Computed values

Nb2 Ni3 Si1(10-10) surface (P63/mmc), 4.2 Å slab; LDA; average DOS within approximately ±0.2 eV of the Fermi level: 1.379 states/eV per atom
Ag2 Au1 In2 Pd2(1 0 0) surface (C2/m), 9.1 Å slab; HSE06; average DOS within approximately ±0.2 eV of the Fermi level: 0.331 states/eV per atom
Pd8 Pt2 Rh1(1 1 0) surface (C2/m), 11.2 Å slab; HSE06; average DOS within approximately ±0.2 eV of the Fermi level: 1.064 states/eV per atom
Mn1 Pr1 Si1 (P4/nmm); HSE06; average DOS within approximately ±0.2 eV of the Fermi level: 0.793 states/eV per atom; spin polarisation of the electronic states near the Fermi level: 36.68 %; largest on-site spin moment: 2.487 Bohr magnetons; vs experiment: Mn1 Pr1 Si1 (Pmmn): ordered moment 2.86 μB (for Mn, 2 K, neutron powder diffraction)
Pt2 Se2 Y7(0 1 0) surface (Imm2), 22.6 Å slab; PBEsol; average DOS within approximately ±0.2 eV of the Fermi level: 0.938 states/eV per atom
Ge1 Pt1 Sn1(1 1 0) surface (F-43m), 8.8 Å slab; WC; average DOS within approximately ±0.2 eV of the Fermi level: 0.324 states/eV per atom
HfTaC2 (P4/nmm), (100) surface, 6.4 Å film; HSE12s; average DOS within approximately ±0.2 eV of the Fermi level: 0.361 states/eV per atom
Cu2 Ge2 Ni3(10-11) surface (R-3m), 10.1 Å slab; PBEsol; average DOS within approximately ±0.2 eV of the Fermi level: 0.625 states/eV per atom